r2SCAN+SOC gives CuGaI4 (I-4) (at 0.5 GPa) a mean atomic volume of 36.1 Å3/atom. When CuGaI4 (I-4) at ambient pressure is measured, the volume is 35.91 Å³/atom (diffraction).